Within HSE06+D3(BJ), TaMo2S6 [Cm] is found to have a theoretical band gap of 0.00 eV. A (10-10)-oriented surface of CdSn3Se4 [R-3m] (4.8 Å film) was studied in HSE06 hybrid DFT (remark: doubtful: the cells may differ in a second way, such as a distortion that only some of them made, so their differences needn't come from the stated change), where its theoretical band gap equals 0.76 eV. Experiment gives W0.5Mo0.5S2 (alloy, P63/mmc) a band gap of 2.2 eV (1 layer, 300 K, scanning tunnelling spectroscopy). Within MVS, a free-standing 2D crystal of ordered W0.5Mo0.5S2 [Cm] (1 layer) is found to have a theoretical band gap of 1.80 eV. Within HSE06 hybrid DFT, a (100)-oriented surface of ScZrTe [P4/nmm] (12.2 Å film) is found to have a theoretical band gap of 0.00 eV. Within HISS, Sc6MnGa5 [Immm] is found to have a theoretical band gap of 0.00 eV. Within r2SCAN+rVV10, Zr3VS8 [R-3m] is found to have a theoretical band gap of 0.00 eV. Measurements on ScVO4 (I41/amd) find an optical gap of 3.49 eV (77 K, lowest band of the luminescence excitation spectrum). scheelite-type ScVO4 was studied in HSE06 hybrid DFT, where its theoretical band gap equals 4.11 eV. The (11-20) surface of ZnAlAsS [R3m] (7.8 Å film) was studied in DFT (PBEsol), where its theoretical band gap equals 1.89 eV. A (110)-oriented surface of Pt3Cu [P4/mmm] (3.9 Å film) was studied in r2SCAN+SOC, where its theoretical band gap equals 0.00 eV. A sheet of Tl5InS4 [C2/m] (2 layers) was studied in r2SCAN+rVV10, where its theoretical band gap equals 0.89 eV. Within HSE06 hybrid DFT, a (11-20)-oriented surface of Co4NiCu [P3m1] (3.7 Å film) is found to have a theoretical band gap of 0.00 eV. Within HISS, the (001) surface of TiSnS4 [P21/c] (6.1 Å film) (remark: doubtful: the cells may differ in a second way, such as a distortion that only some of them made, so their differences needn't come from the stated change) is found to have a theoretical band gap of 2.16 eV. Within r2SCAN meta-GGA, KMnTe2 [I-4m2] is found to have a theoretical band gap of 0.00 eV. Within HSE06 hybrid DFT, a (10-10)-oriented surface of MnNi3Zn2 [P-3m1] (7.0 Å film) is found to have a theoretical band gap of 0.00 eV. PrAgSb2 [P4/nmm] was studied in HSE12, where its theoretical band gap equals 0.00 eV. Within r2SCAN meta-GGA, a (100)-oriented surface of YTi2Co2 [I4/mmm] (8.2 Å film) is found to have a theoretical band gap of 0.00 eV. A (010)-oriented surface of Y6BiSe5 [C2/m] (18.4 Å film) was studied in HISS, where its theoretical band gap equals 0.00 eV. A sheet of CdAt2 [R-3m] (1 layer) was studied in DFT-LDA, where its theoretical band gap equals 1.91 eV. As measured, bulk LiI (NaCl structure, Fm-3m) has a band gap of 6.1 eV. Within GW (G0W0 from r2SCAN), a (110)-oriented surface of LiI [Fm-3m] (10.5 Å film) is found to have a theoretical band gap of 6.16 eV. Within HISS+SOC, a (100)-oriented surface of Cs2TiClBr5 [I4mm] (11.2 Å film) is found to have a theoretical band gap of 3.14 eV. Within r2SCAN+D3(BJ), LuSbI6 [C2] is found to have a theoretical band gap of 2.65 eV. A (100) thin film of MnCo4Ni4 (about 11 Å thick (on the ordered crystal's own axes), with Fe for the outermost Ni) was studied in HSEsol, where its theoretical band gap equals 0.00 eV. Within r2SCAN meta-GGA, NbCoB2 [Pnma] is found to have a theoretical band gap of 0.00 eV. A (110) film of Ta3W (about 9 Å thick) was studied in DFT-LDA, where its theoretical band gap equals 0.00 eV.